DFT results

formula & symmetry & system & theory & remark & result & observed \\
\hline
Dy-Cu-In compound DyCuIn & P-62m, no. 189 & - & DFT (r2SCAN) & - & electron-phonon resistivity at 300 K along the direction of highest conductivity 14.77 μΩ·cm & - \\
Ag$_{2}$Zn$_{2}$ThSiO$_{12}$As$_{2}$ & C2/c, no. 15 & - & DFT (r2SCAN) & - & shear modulus of elasticity 31 GPa; tensile modulus 85 GPa & - \\
orthorhombic-I HfO$_{2}$ & - & temperature: 300, mass of: Hf, mass: 91.2 & Boltzmann equation in r²SCAN, with Hf's mass set to 91.2 & - & relative coherence contribution to the lattice thermal conductivity at 300 K (BTE, r2SCAN, one element's mass changed) 4.43 %; four-phonon contribution to the total scattering rate of heat-carrying phonons at 300 K with one element's mass modified (BTE, r2SCAN) 2.1 %; phonon mean free path at 50% cumulative lattice thermal conductivity at 300 K (BTE, r2SCAN, one element's mass changed) 54.2 nm; lattice thermal conductivity along the a axis at 300 K from the Boltzmann transport equation in r2SCAN with the atomic mass of one element changed 14.92 W m⁻¹ K⁻¹; b-direction κ$_{ph}$ at 300 K from the Peierls–Boltzmann equation at the r²SCAN level, with one element assigned a different atomic mass 12.29 W m⁻¹ K⁻¹; lattice thermal conductivity along the c axis at 300 K (BTE, r2SCAN, one element's mass modified) 14.29 W m⁻¹ K⁻¹ & - \\
GaGe$_{8}$As & Imm2, no. 44 & - & DFT (r2SCAN) & - & ρ 5.26 g/cm³; formation energy ΔE$_{cp}$ relative to the most competing phases 33 meV/atom; cohesive energy 3.73 eV atom⁻¹ & - \\
aluminum tin niobium oxide (AlSnNbO$_{6}$) & P4$_{2}$nm, no. 102 & - & DFT (r2SCAN) & - & magnetic moment per atom 0.00 μB/atom & - \\
Mn-Co compound MnCo$_{3}$ & P6$_{3}$/mmc, no. 194 & - & DFT (r2SCAN) & - & magnetic moment per atom 2.19 μB/atom & Co0.75Mn0.25 (alloy, Fm-3m): saturation moment per atom = 0.5 μB (magnetisation) \\
Ca-Co compound CaCo$_{4}$ & I4/mmm, no. 139 & - & phonons alone in PBEsol, with the spins held in order, at 300 K & - & phonon-limited electrical resistivity at 300 K 9.17 μΩ·cm; electronic mean free path ℓ (300 K, phonon scattering only) 25.9 nm & - \\
MgO$_8$Sb$_2$Ti & Immm & - & DD-r²SCANH with spin-orbit coupling & - & calculated band gap E$_{g}$ 4.49 eV & - \\
Ba7SrBi4Al4O24 & P-43m & wavelength: 580, thickness: 500, diameter: 5, bias: 0, gap: HSE06, bands: semilocal, shift: -0.04 & a photodiode's simulation (drift-diffusion from r²SCAN and HSE06, with an input set by hand) & with an input set by hand & photodetector bandwidth 24.39 GHz; QE (λ = 580 nm) 97 %; bandwidth × quantum efficiency 23.68 GHz; saturation photocurrent per unit area 2007.2 A/cm² & - \\
lithium calcium aluminum silicide (LiCa$_{2}$AlSi$_{2}$) & Ibam, no. 72 & - & DFT (PBEsol) & - & magnetic moment per atom 0.00 μB/atom & - \\
La4YbSi3O13 & P63 & - & DFT (r2SCAN) & - & formation energy from the elements -3.55 eV atom⁻¹ & - \\
NaGeTaO$_{5}$ & C2/c, no. 15 & - & HSE06+D3 & - & average volume per atom 12.5 Å³/atom & volume = 12.88 Å³/atom (295 K, diffraction) \\
rubidium tin oxide (Rb$_{2}$Sn$_{2}$O$_{3}$) & Pmmn, no. 59 & - & DFT (r2SCAN) & - & magnetic moment per atom 0.00 μB/atom & - \\
wurtzite-derived Mg$_{2}$SbN$_{3}$ & - & temperature: 300 & DFT (r2SCAN) & - & κ$_{L}$ along c at 300 K (r2SCAN-BTE) 47.18 W m⁻¹ K⁻¹ & - \\
copper gold vanadium selenide (Cu$_{2}$AuVSe$_{4}$) & P-3m1, no. 164 & - & DFT (r2SCAN) & - & ρ 6.76 g/cm³; formation energy ΔE$_{cp}$ relative to the most competing phases 117 meV/atom; cohesive energy 3.65 eV atom⁻¹; N(E$_{F}$) 0.49 per eV per atom & - \\
Sn3Ge4Si & Pmn21 & - & r²SCAN+rVV10 & - & bulk modulus B 63 GPa & - \\
yttrium ruthenium tungsten oxide (YRuWO$_{6}$) & Pna2$_{1}$, no. 33 & double counting: following, bands: r2scan, kelvin: 600, wavelength: 633 & r²SCAN+DMFT at 600 K with no U on the anions, paramagnetic, from the conductivity under 0.5 eV & as a metal, which may be false & plasma energy ħω_p from σ$_{1}$(ω) below 0.5 eV in dynamical mean-field theory 0.80 eV & - \\
hafnium zirconium oxide (HfZrO) & Cmmm, no. 65 & gap: HSE06 & r²SCAN, with independent particles & - & layer thickness d (OD = 3, λ = 193 nm) 56 nm; film n at 193 nm 1.57; film extinction coefficient at 193 nm 1.94 & - \\
beryllium cadmium tin phosphide (BeCdSn$_{2}$P$_{4}$) & I-4, no. 82 & - & hybrid DFT (HSE06) & - & average volume per atom 22.4 Å³/atom & - \\
Ti-W-Re compound TiWRe$_{2}$ & R-3m, no. 166 & (12-38) surface plane & DFT (r2SCAN) & - & surface energy 3.63 J/m² & - \\
lithium oxide (LiO$_{2}$) & Cccm, no. 66 & - & DFT (r2SCAN) & - & site magnetic moment (max.) 0.30 Bohr magnetons; μ$_{0M}$ 0.00 T & - \\
cobalt manganese nitride (CoMn$_{3}$N$_{4}$) & I4/mmm, no. 139 & - & DFT (r2SCAN) & - & site magnetic moment (max.) 3.16 Bohr magnetons; μ$_{0M}$ 0.00 T; Fermi-level spin polarization magnitude 0.00 %; energy by which FM order is favored over the best competing order -87.1 meV per magnetic atom & - \\
behierite (TaBO$_{4}$) & - & temperature: 300 & Boltzmann equation in the hybrid HSE06 & - & average lattice thermal conductivity at 300 K from the Boltzmann transport equation (HSE06) 48.37 W m⁻¹ K⁻¹; lowest directional lattice thermal conductivity at 300 K from the Boltzmann transport equation with HSE06 44.77 W m⁻¹ K⁻¹; κ$_{L}$,max/κ$_{L}$,min at 300 K (HSE06, BTE) 1.24; mean frequency-normalised phonon linewidth at 300 K from HSE06 Boltzmann transport 0.62 %; HSE06 BTE fraction of phonon thermal conductivity arising from intermode tunneling at 300 K 0.94 % & - \\
mercury tungsten oxide (Hg$_{2}$WO$_{4}$) & Pc, no. 7 & - & DFT (r2SCAN) & - & calculated Kane parameter E$_{p}$ for the transition across the lowest direct bandgap 0.00 eV & - \\
potassium zinc iodide (K$_{2}$ZnI$_{4}$) & P2$_{1}$, no. 4 & - & G0W0 from r²SCAN (with r²SCAN's spin-orbit coupling added) & - & calculated G0W0+SOC direct band gap 5.25 eV; calculated direct QP gap minus fundamental QP gap (G_0W_0, SOC included) 0.00 eV & - \\
platinum titanium oxide (Pt$_{2}$TiO$_{6}$) & Pnnm, no. 58 & - & DFT (r2SCAN) & - & bulk modulus B 234 GPa & - \\
Co$_{5}$Mn$_{3}$TaHfSb$_{5}$ & R3m, no. 160 & - & DFT (r2SCAN) & - & formation energy from the elements -0.29 eV atom⁻¹ & - \\
La$_{3}$Ge$_{6}$N$_{11}$ & P4bm, no. 100 & gap: HSE06, wavelength: 589, thickness: 500 & r²SCAN with independent particles and HSE06's gap, where absorption reaches 1 per μm & by direct transitions alone, 0.26 eV above the indirect gap & photon energy at α = 1 × 10⁴ cm⁻¹ 4.52 eV & - \\
Hf$_{2}$CS$_{2}$ & R-3m, no. 166 & - & HSE06+D3 & - & formation energy from the elements -1.41 eV atom⁻¹ & - \\
Li-Zn-Ga compound Li$_{2}$ZnGa & F-43m, no. 216 & - & r²SCAN, for the best-conducting or the mean polarisation & - & energy of the first plasmon for the polarisation of highest conductivity or averaged over polarisations 2.29 eV & - \\
stibioclaudetite (SbAsO$_{3}$) & P2$_{1}$/c, no. 14 & - & Meep, on r²SCAN+rVV10 with the gap of HSE06 & - & wire-grid polarisation extinction ratio for 193 nm light 39.9 dB; wire-grid transmittance T at λ = 193 nm 26 % & - \\
dysprosium scandium antimonide (DyScSb$_{2}$) & R-3m, no. 166 & - & DFT (r2SCAN) & - & electron-phonon resistivity at 300 K 19.1 μΩ·cm & - \\